Computed values

Na5Cl3Br2 (C2/m)
functional: PBEsol
incompressibility: 25 GPa

Cs2TiCl4Br2 (110) (Imm2, No. 44), 18.0 Å film
functional: PBEsol
E_vac − E_CBM: 4.4 eV

TaW, (100)-oriented film, about 11 Å thick, with Ti for the outermost Ta
functional: PBE
DOS within ~0.2 eV of EF: 1.073 states/eV per atom

Ge4NF4Cl (Cm, No. 8), free-standing 2D crystal, 2 layers
functional: LDA
remark: doubtful
CBM effective mass: 5.42 m0

In2AlPSb2 (Imm2, No. 44)
functional: MACE-MPA-0 (machine-learned potential)
mean atomic volume: 30 Å3/atom

Bi5SbSeTe8 (Cm, No. 8), free-standing 2D crystal, 2 layers
functional: r2SCAN+D4
remark: doubtful
E_vac − E_CBM: 4.4 eV

TaWN2 (Pmm2, No. 25), Sb-on-W substitution, 25% Sb
functional: PBEsol
DOS within ~0.4 eV of EF: 0.333 states/eV per atom

ZrV2CN2 (P3m1, No. 156)
functional: PBEsol
cell parameter a: 3.030 Å
c-axis length: 7.330 Å
density: 6.641 g cm⁻³
average nearest-neighbour interatomic distance: 2.099 Å
smallest interatomic separation: 2.054 Å

GaAlN2 (P3m1), neutral N vacancy (site 6 of 6), 48-atom cell
functional: PBEsol
mean outward relaxation of the nearest neighbours around the defect: -0.027 Å
maximum displacement of a host atom from its unrelaxed position: 0.084 Å

Sc2AlInN4 (Cm, No. 8)
functional: PBEsol
harmonic mean of the directional hole effective masses: 0.507 m0
modulus of rigidity (Hill average): 133.8 GPa
E_VRH: 330.5 GPa
frequency of the highest optical mode at Γ in the computed cell: 645.2 cm-1
ΔH_mix relative to ScInN2 (C2/m) and ScAlN2 (C2/m): 26.65 meV/atom

Sn4S7Se (Pm, No. 6), neutral interstitial Sn, 24-atom cell, from the pure elements
functional: r2SCAN+D3(BJ)
remark: doubtful
E_form: 1.0 eV

VBr3, sheet
functional: PBE
net magnetization: 0.5 μB/atom

SnSiGe2O8 (Imm2)
functional: PBEsol
mean atomic volume: 10 Å3/atom

RhCo2 (001) (Immm, No. 71), 11.5 Å film
functional: PBEsol
spin polarization near the Fermi level: -41.52 %
maximum local spin moment: 1.931 μB

FeO (iron(II) oxide) (Fm-3m, No. 225)
functional: revPBE
DOS within ~0.4 eV of EF: 0.714 states/eV per atom
spin polarization near the Fermi level: -94.99 %
maximum local spin moment: 3.468 μB
experiment: ordered moment 4.03 μB (for Fe, for the composition Fe₀.₉₉O, at 8 K, by neutron diffraction, on a powder)

CuAsS, (001)-oriented film, about 11 Å thick, with Bi for the outermost As
functional: PBE+D4
DOS within ~0.2 eV of EF: 0.382 states/eV per atom